Simulation summary

Crystal  Symmetry  Case  expt.  Functional  V/N [Å^3/atom]
rhombohedral graphite (carbon)  R-3m  -2% [0001] uniaxial strain  unstrained C (R-3m): volume 8.74 Å³/atom (diffraction)  rev-vdW-DF2  9
RbCrTeO6  P312  at a pressure of 15 GPa  -  vdW-DF2  13